Computed values

## MoSi₂ [Pnma, No. 62]
r2SCAN results
calculated density: 5.98 g/cm³
energy above the lowest-energy combination of other phases: 8 meV atom⁻¹
E_coh: 5.45 eV atom⁻¹
density of states at the Fermi level: 0.07 per eV per atom
observed: MoSi2 (tetragonal, I4/mmm): density 6.2 g/cm³ (293 K)

## SrCaCdF₆ [P3̄m1, No. 164]
HSE06 results
theoretical band gap: 6.01 eV

## Bi₂CdS₄ [Fd3̄m, No. 227]
r²SCAN+rVV10 results
bulk modulus B: 65 GPa

## CoSc2HfO6 [Ibca]
r²SCAN+U+rVV10 results
volume per atom: 11.7 Å³ per atom

## Pb₄PtIr₃O₁₃ [R3m, No. 160]
r2SCAN results
G: 81 GPa
elastic modulus (E): 210 GPa

## Ba₈B₁₂S₇ [P4/mmm, No. 123]
r²SCAN+rVV10 results
bulk modulus B: 67 GPa

## PtSbAs [Pnma]
LDA results
magnetization M: 0.00 μB/atom

## ordered In₀.₂₅Al₀.₇₅Sb [Pmc2₁, No. 26]
r2SCAN results
volume per atom: 30.8 Å³ per atom

## Li7Ba6Cu3MgGe4Si2S24 [P2]
HSE06 results
theoretical band gap: 2.51 eV

## LiZr₂Ta₂C₃O₂ [P3m1, No. 156]
r2SCAN results
calculated density: 8.80 g/cm³
energy above the lowest-energy combination of other phases: 46 meV atom⁻¹
E_coh: 7.40 eV atom⁻¹
density of states at the Fermi level: 0.27 per eV per atom

## AgTaF8 [Pbcn]
r²SCAN+rVV10 results
volume per atom: 12.9 Å³ per atom

## Zr₉Ga₂C₆ [P3̄1m, No. 162]
r2SCAN results
magnetization M: 0.00 μB/atom

## Na₂Ba₄(O₂)₅ [C2/m, No. 12]
r2SCAN results
enthalpy of formation: -1.85 eV atom⁻¹

## NaBe₆Sc₄Si₁₂O₃₆(101̄0) [P6/m, No. 175]
r2SCAN results
specific surface energy: 1.39 J m⁻²

## K₃Al₁₂O₄N₁₀ [P4̄2m, No. 111]
r²SCAN+rVV10 results
bulk modulus B: 25 GPa

## Pb₂₆CrSe₂₇ [I4/mmm, No. 139]
r2SCAN results
calculated density: 7.99 g/cm³
energy above the lowest-energy combination of other phases: 16 meV atom⁻¹
E_coh: 3.35 eV atom⁻¹

## La₄RhSn₄(201̄) [C2/m, No. 12]
r2SCAN results
E_vac − E_F: 2.47 eV

## Ag₁₆Al₁₅SbSe₂₄S₈ [P1, No. 1]
r²SCANh results
theoretical band gap: 1.99 eV

## ilmenite CdTiO₃
HSE06 results
enthalpy of formation: -2.39 eV atom⁻¹
observed: formation enthalpy -1231 kJ/mol (298 K, Barin's thermochemical tables)

## KZr2N3 [P-3m1]
HSE06 results
theoretical band gap: 2.66 eV

## Tb4Zr2N5 [P-3m1]
r2SCAN results
calculated density: 8.78 g/cm³
energy above the lowest-energy combination of other phases: 39 meV atom⁻¹
density of states at the Fermi level: 0.21 per eV per atom

## La4NiAl [F-43m]
r2SCAN results
volume per atom: 28.6 Å³ per atom

## 1T-TaSe₂ [P3̄m1, No. 164]
r²SCAN+rVV10 results
volume per atom: 22.1 Å³ per atom
observed: TaSe2 (P63/mmc): volume 21.75 Å³/atom (diffraction)

## KNaLa₄Ge₂Te₃ [P3m1, No. 156]
r2SCAN results
volume per atom: 34.2 Å³ per atom

## KAgZrSeS₂ [P2₁/m, No. 11], elements: metals
r2SCAN results
remark: another defect is cheaper
minimum swap energy ΔE_swap over pairs of unlike atoms: 1.54 eV

## Cs₈(SH)₄(SeH)₃F [Pm, No. 6]
r²SCAN+rVV10 results
energy gain upon hole self-trapping: 0.90 eV
self-trapped hole (STH) level above E_v: 1.62 eV

## NdTaO₄ [P2₁/c, No. 14]
r2SCAN results
volume per atom: 14.2 Å³ per atom
observed: NdTaO4 (C2/c): volume 13.06 Å³/atom (diffraction)

## BaMg₂Cu₉ [R3̄m, No. 166]
r2SCAN results
surface energy for the energetically favored orientation and termination: 0.42 J m⁻²
WF of the most easily formed facet in its most stable termination: 2.16 eV

## BeGeN₂ [Pbam, No. 55]
HSE06 results
n-type Fermi surface complexity factor N_v*K* from HSE06: 1
minimum eigenvalue of the electron effective mass tensor at the HSE06 level: 0.29 mₑ
HSE06 conduction-band effective mass in the heavy-mass direction: 0.38 mₑ
minimum same-k energy spacing from the lowest conduction band to the next near the conduction band minimum in HSE06: 1.32 eV
assured N_v*K* for electrons (HSE06): 1
assured HSE06 electron DOS effective mass: 0.31 mₑ

## K2ScCuP2 [P-4m2]
HSE06 results
theoretical direct band gap: 2.20 eV

## CaHf3N4 [P63/mmc]
r2SCAN results
surface energy for the energetically favored orientation and termination: 1.82 J m⁻²
WF of the most easily formed facet in its most stable termination: 3.26 eV

## Ti₅C₄O₂ [P3̄m1, No. 164]
r2SCAN results
calculated density: 4.56 g/cm³
energy above the lowest-energy combination of other phases: 96 meV atom⁻¹
E_coh: 6.97 eV atom⁻¹
density of states at the Fermi level: 0.10 per eV per atom